Simulation summary

DFT (PBE) gives ordered PbZr0.5Ti0.5O3 (P4/mmm, #123) (remark: doubtful) an electron band mass of 0.77 m0.

DFT-LDA predicts that TiNbO4 (P-4m2, #115) has a mean density of states in a window of roughly ±0.2 eV centred on EF of 0.788 states/eV per atom, a spin polarization around the Fermi energy of 57.15 % and a largest local magnetic moment (spin contribution) of 0.411 Bohr magnetons.

PET-OMat-S (machine-learned potential) gives ordered Zr0.25Ti0.75Si (Pm, #6) (-0.75% biaxial strain in the (001) plane) a strain energy Es of 1.416 meV atom⁻¹ and an average of the two in-plane principal stresses (tension taken as positive) of -1.966 GPa.

DFT (PBEsol) gives CaPbZrTiO6 (Pm, #6) (+1% biaxial strain in the (010) plane) an a of 4.380 Å, a b-axis length of 3.887 Å, a lattice constant c of 7.931 Å, a density ρ of 5.933 g/cm3, an average nearest-neighbour interatomic distance of 2.009 Å and a shortest Ti–X distance (X in the first shell) of 1.757 Å.

DFT (PBE) gives MgGeSb2 (Pna2_1, #33) (-0.5% biaxial strain in the (001) plane) an electron band mass of 0.05 m0.

Tersoff (force field) predicts that a 2D sheet of BN (+2% biaxial strain in its plane) has a strain energy Es of 23.20 meV atom⁻¹ and a mean normal membrane stress (tension positive) of 6.556 N/m.

DFT (PBEsol) predicts that PtNiSi2 (Pmc2_1, #26) (+2% biaxial strain in the (010) plane, other dimensions held) has a mean density of states in a window of roughly ±0.2 eV centred on EF of 0.242 states/eV per atom.

CHGNet 0.3.0 (machine-learned potential) predicts that ZrN (P6_3/mmc, #194) (+1.5% uniaxial strain along [11-20]) has a cell volume per atom of 12.3 Å³ per atom. When unstrained ZrN (Fm-3m) is measured, the volume is 11.99 Å³/atom (diffraction).